Computed values

formula; space group; system; functional; computed E_gap [eV]; measured
TiGeO4; Cmmm; -; DFT (PBE); 1.20; -
CaH₁₂O₆Br₂; P321, #150; +0.5% uniaxial strain along [0001]; LAK; 4.48; -
CdGeO2; Pnma; -; rev-vdW-DF2; 1.67; -
α-Si3N4; P31c; +1.6% biaxial strain in the (10-10) plane; HSE06@PBE; 6.12; unstrained Si3N4 (P31c): optical gap = 5.6 eV (powder, diffuse reflectance edge)
CaPd₂P₂; I4/mmm, #139; +3% biaxial strain in the (001) plane, other dimensions held; DFT (PBEsol); 0.00; unstrained CaPd2P2 (ThCr2Si2 type, I4/mmm): band gap = 0 eV (a metal, no gap)
Mg5ZnO6; Amm2; -; RPBE+D3; 2.30; -
AlAs (aluminium arsenide); -; -1.5% biaxial strain in the (001) plane; GLLB-SC; 2.41; unstrained AlAs (F-43m): band gap = 2.16 eV
beta-tetraphosphorus pentasulfide; -; at 2 GPa; hybrid DFT (HSE06); 3.06; -
Ca3AsCl3; Pm-3m; -; GW (G0W0@PBEsol); 3.31; -
SbB₃N₄; Amm2, #38; -; hybrid DFT (HSE06); 0.00; -
SnBiSbTe₄; -; 2D form; GLLB-SC; 1.25; -
tetragonal rutile tin(IV) oxide; -; -; DFT (PBEsol); 0.55; band gap = 3.6 eV (300 K, optical)
Sn₈S₇Se; Fmm2, #42; -; hybrid DFT (HSE06); 0.79; -
Lu₂PtCoC₂; Pmmm, #47; -; DFT (r2SCAN); 0.00; -
PtPdNi₂Si₄; Pm, #6; -; vdW-DF2; 0.00; -
Cd₂SeTe; P3m1, #156; -2% uniaxial strain along [1-100]; hybrid DFT (HSE06); 0.72; -